ferroelectric NaNO2, +1.6% axial strain along [001] at fixed cross-section by PBEsol (remark: without LO-TO splitting) -> ω_max(Γ) 1340 1/cm; vs observed: unstrained NaNO2 (ferroelectric, Imm2): highest zone-centre phonon 1320 cm⁻¹ (298 K, nu1 internal mode, A1; only TO frequencies listed)
rhombohedral ordered Cd0.2Zn0.8S0.2Se0.8 (R3m), -1.5% [0001] uniaxial strain by PBE -> calculated electronic band gap 0.81 eV
LiTl2Bi3Se6 (C2/m) by PET-OMat-S (machine-learned potential) -> K0 34 GPa
beta-Si3N4 (P63/m), at 7.5 GPa by MACE-MPA-0 (machine-learned potential) -> atomic volume 10.3 Å^3/atom; vs observed: Si3N4 (P63/m) at ambient pressure: volume 10.39 Å³/atom (150 K, diffraction)
tetragonal ordered Sn0.5Si0.5O2 (I41md) by PBEsol -> E_f -2.17 eV/atom
trigonal ordered Cd0.5Hg0.5S0.5Te0.5 (P3m1), (0001) in-plane biaxial strain of +0.8% by PBE (remark: without LO-TO splitting) -> ω_max(Γ) 239 1/cm
infinite-layer CaCuO2, (100) in-plane biaxial strain of -1.5% by PBEsol -> N(E) within ~0.2 eV of EF 0.175 states/eV per atom, mean Fermi velocity ⟨vF⟩ 6.696 10⁵ m/s, strain energy 4.437 meV/atom, average in-plane stress (tensile positive) -3.910 GPa
Sr3TiRu2O9 (Cmmm), +1.5% uniaxial strain along [100] by PBE -> longest Ru–X distance (X = first-shell neighbor) 1.998 Å, average transverse strain -0.450 %
rhombohedral Nb3V3Sn2 (R32) by WC -> lowest ω_opt(Γ) (< 0 if imaginary) 92.74 1/cm
MgY2O4 (I4/mmm) by MACE-MPA-0 (machine-learned potential) -> atomic volume 12.3 Å^3/atom
CuAu-ordered In0.5Ga0.5Sb (P-4m2), -0.8% [100] uniaxial strain by PET-OMat-S (machine-learned potential) -> lowest ω_opt(Γ) (< 0 if imaginary) 39.58 1/cm
HfTi3O8 (Cm), -1% biaxial strain in the (100) plane by PBEsol -> orientationally averaged effective hole mass (harmonic average) 1.409 m_0, strain energy 1.529 meV/atom, average in-plane stress (tensile positive) -1.917 GPa
hexagonal SrPbP (P-6m2), at p = 4 GPa by PBE -> N(E) within ~0.2 eV of EF 0.368 states/eV per atom, mean Fermi velocity ⟨vF⟩ 6.274 10⁵ m/s
cubic BaTiO3 by PBE -> atomic volume 13.1 Å^3/atom; vs observed: volume 12.86 Å³/atom (diffraction)
ordered BiSbTe1.5Se1.5, two-dimensional (2D) nanosheet, biaxial strain ε∥ = +1.6% by HSE06@PBE -> calculated minimum vertical band gap 1.101 eV
Cd6S2Se3Te (P31m) by PBEsol (remark: without LO-TO splitting) -> ω_max(Γ) 276 1/cm